Simulation summary

rock-salt thorium mononitride by r²SCAN -> ρλ product 9.0 10⁻¹⁶ Ω m², resistivity–mean free path product along the most favorable axis 9.0 10⁻¹⁶ Ω m², resistivity scaling figure of merit ρ_0 × λ (worst axis) 9.0 10⁻¹⁶ Ω m², transport spin polarisation P_t (negative for minority spin) 0.00 %
monoclinic Ni2GeTe5 (No. 6) by r²SCAN+rVV10 -> cell volume per atom 23.9 Å³/atom
hexagonal V3PdSb3 (No. 194) by r²SCAN+rVV10 -> ρ 7.81 g/cm^3, energy relative to the most stable decomposition products 289 meV/atom, atomisation energy per atom 3.99 eV per atom, electronic density of states at the Fermi level N(E_F) 0.54 per eV per atom
tetragonal MgMnN2 (No. 82) by r²SCAN -> cell volume per atom 11.6 Å³/atom
triclinic HfTiSbTe6 (No. 2), spin-restricted by r²SCAN+rVV10 -> cell volume per atom 30.5 Å³/atom
tetragonal Ba2Mn3CuAs3Te (No. 129) by r²SCAN -> shear modulus of elasticity 23 GPa, modulus of elasticity in tension 59 GPa
orthorhombic Cu4AlP2 (No. 25) by r²SCAN+rVV10 -> E_f 0.04 eV per atom
rhombohedral BiScO2 (No. 166) by r²SCAN+rVV10 -> net magnetization 0.00 Bohr magnetons per atom
orthorhombic Zr3Mo2Co2Si2 (No. 62) by r²SCAN -> E_f -0.47 eV per atom
monoclinic BaY2WTe6 (No. 8) by r²SCAN -> E_f -1.15 eV per atom
monoclinic antimony arsenide (No. 10) by r²SCAN -> cell volume per atom 27.9 Å³/atom; vs experimental value: SbAs (R-3m): volume = 25.35 Å³/atom (diffraction)
orthorhombic FeRhIn6 (No. 31), double counting: fixed, bands: r2scan, kelvin: 600 by r²SCAN+DMFT at 600 K with a fixed double counting, paramagnetic -> DMFT-calculated electronic gap of the paramagnet 0.0 eV, largest long-time local moment (z component, paramagnetic DMFT) 0.78 μB, maximum DMFT instantaneous local moment √⟨m_z²⟩ 1.88 μB